DFT results

When Zn0.3125Cd0.6875Se/MgSe0.5625Te0.4375 on Zn0.375Cd0.625Se(001) is calculated with HSE06 + spin-orbit coupling, the electron barrier from the first layer into the second is 1.23 eV, the hole barrier from the first layer into the second is -0.128 eV, the calculated first layer's gap is 1.57 eV and the calculated second layer's gap is 2.67 eV.

When ZrSSe on PdS2 is calculated with r2SCAN+rVV10, the binding energy is 15.1 meV/Å², the spacing is 3.23 Å and the interface dipole is 0.114 eV.

We ran r2SCAN+rVV10 on P42/m PdS(101) on Pm-3m LaAlO3(110) and found that its work of separation is 1.03 J/m², its shortest distance across is 2.01 Å and its interface dipole is 1.14 eV.

When Cu on In2AsP(110) is calculated with r2SCAN with HSE06 band edges (remark: this method failed a lab check: a barrier's change between two contacts on one III–V crystal; this method failed a lab check: a barrier's change between two nitrides or other such compounds on Si or Ge), the electron barrier is -0.139 eV and the hole barrier is 0.890 eV.

We ran r2SCAN+rVV10 on D019 Ti3Al (10-10) deposited on cubic CaO (100) and found that its shortest distance across is 1.96 Å and its interface dipole is 2.59 eV.

We ran the RPA on the volume (on r2SCAN's orbitals) on DyCo2Si2 (I4/mmm) and found that its volume by the RPA is 14.54 Å³ per atom. Experiment gives DyCo2Si2 (I4/mmm) a volume of 15.10 Å³/atom (diffraction).

We ran r2SCAN+rVV10 on Fm-3m CaS(100) on Pm-3m Ca3SnO(110) and found that its work of separation is 0.571 J/m², its shortest distance across is 2.70 Å and its interface dipole is -0.174 eV.

We ran r2SCAN with HSE06 band edges on a Dy contact on Ga2AsP (001) (remark: this method failed a lab check: a barrier's change between two contacts on one III–V crystal; this method failed a lab check: a barrier's change between two nitrides or other such compounds on Si or Ge; 4f levels left out) and found that its electron barrier is 0.811 eV and its hole barrier is 0.996 eV.

We ran r2SCAN+rVV10 with HSE06 band edges on tetragonal TaAs (103)/cubic ZnS (110), lattice match 2 (remark: this method failed a lab check: a barrier's change between two metals on one substrate) and found that its electron barrier is 1.48 eV and its hole barrier is 1.92 eV.

We ran r²SCAN on a Ti5Si3 contact on GaAs (110) and found that its interface energy is 0.842 J/m².

When Fm-3m NdSe(100) on F-43m AlSb(110) is calculated with r2SCAN+rVV10 with HSE06 band edges (remark: this method failed a lab check: a barrier's change between two metals on one substrate; 4f levels left out), the electron barrier is 1.15 eV and the hole barrier is 0.402 eV.

When the BiGaO3–NaSbO3 heterointerface on a (001) LSAT substrate is calculated with a dielectric-dependent hybrid + spin-orbit coupling (remark: this method failed a lab check: barrier for electrons), the electron barrier from the first layer into the second is -1.49 eV.

When the (100) surface of Na3CuTa4O12 (P-4m2) is calculated with r²SCAN, the surface energy is 1.01 J/m2.

When t-HfO2 (101) grown on rhombohedral KErS2 (0001) is calculated with r2SCAN+rVV10 with HSE06 band edges (remark: 4f levels left out), the valence offset (film less substrate) is -5.33 eV and the conduction offset (film less substrate) is -2.22 eV.

When I4/mmm Sr2TiO4(001) on P4/nmm CaHI(001) is calculated with r2SCAN+rVV10, the work of separation is 0.299 J/m², the shortest distance across is 3.51 Å and the interface dipole is 0.0726 eV.

We ran r2SCAN+rVV10 on hexagonal BN (0001) deposited on cubic Si (110), lattice match 3 and found that its work of separation is 0.257 J/m², its shortest distance across is 3.36 Å and its interface dipole is -0.458 eV.

When CuTi on top of a-HfO2 is calculated with r²SCAN (remark: a learned potential made the glass; this method failed a lab check: effective work function on HfO₂), the effective work function is 3.70 eV.

We ran a dielectric-dependent hybrid + spin-orbit coupling on the β-Al0.5In0.25Ga1.25O3–β-Al1.5In0.25Ga0.25O3 heterointerface on a (−201) β-Al0.5Ga1.5O3 substrate (remark: this method failed a lab check: barrier for holes) and found that its hole barrier from the first layer into the second is 0.344 eV.

We ran r2SCAN+rVV10 on cubic CdF2 (110) deposited on cubic GaP (110) and found that its work of separation is 1.47 J/m², its shortest distance across is 1.92 Å and its interface dipole is -0.933 eV.

We ran PBEsol on TaCrBe (Imma, #74) and found that its calculated band gap is 0.00 eV.

When face-centered cubic Pt (100) deposited on cubic LiCl (100) is calculated with r2SCAN+rVV10 (remark: this method failed a lab check: work of separation), the work of separation is 0.601 J/m².

When AlBe on top of a-ZrO2 is calculated with r2SCAN with HSE06 band edges (remark: a learned potential made the glass; doubtful), the hole barrier is 4.27 eV.

We ran r2SCAN+rVV10 on Pm-3m BaNbO3(110) on R-3c AlF3(11-20) (remark: this method failed a lab check: work of separation) and found that its work of separation is 1.74 J/m².

We ran r²SCAN on Pt3Si on top of a-Al2O3 (remark: a learned potential made the glass; this method failed a lab check: effective work function on HfO₂) and found that its effective work function is 5.05 eV.

When P4/mmm Ba2Nb5O9(001) on Pm-3m BaSnO3(100), fit 2 is calculated with r2SCAN+rVV10, the shortest distance across is 2.51 Å and the interface dipole is -1.55 eV.

When hexagonal WN (0001) deposited on cubic Li2Te (111) is calculated with r2SCAN+rVV10 (remark: this method failed a lab check: work of separation), the work of separation is 1.16 J/m².

When h-WO3 (P6/mmm, #191) is calculated with r²SCAN, the density is 6.45 g/cm³, the energy above competing phases is 48 meV/atom and the cohesive energy is 6.39 eV/atom. Experimentally, WO3 (P21/c) has a cohesive energy of 2439.8 kJ/mol (standard enthalpy of atomisation at 298 K). Experimentally, WO3 (α) has a density of 7.29 g/cm³ (theoretical (fully dense) density).

We ran r2SCAN+rVV10 with HSE06 band edges on orthorhombic Ag3Sn (100)/zircon GdVO4 (110) (remark: this method failed a lab check: a barrier's change between two metals on one substrate; 4f levels left out) and found that its electron barrier is 0.447 eV and its hole barrier is 4.01 eV.

When cubic CdS (110) grown on rhombohedral RbYS2 (10-14) is calculated with r2SCAN+rVV10 with HSE06 band edges, the valence offset (film less substrate) is 0.238 eV and the conduction offset (film less substrate) is -0.872 eV.

We ran r²SCAN on DyOs2SiC (Cmcm) and found that its volume is 15.1 Å³/atom.

We ran r²SCAN on Zr6Al2O (Fm-3m, #225) and found that its density is 5.92 g/cm³, its energy above competing phases is 73 meV/atom, its cohesive energy is 5.78 eV/atom and its states at Fermi level is 0.16 per eV per atom.

We ran r2SCAN+rVV10 with HSE06 band edges on fcc Cu (110)/cubic CsCl (110) (remark: this method failed a lab check: a barrier's change between two metals on one substrate) and found that its electron barrier is 2.42 eV and its hole barrier is 4.17 eV.